Benchmark for C6H14N4S2 (P-1)

Volume: lab: 10.35 Å³/atom (123 K, diffraction) | calculated: r2SCAN+rVV10 9.95 Å³/atom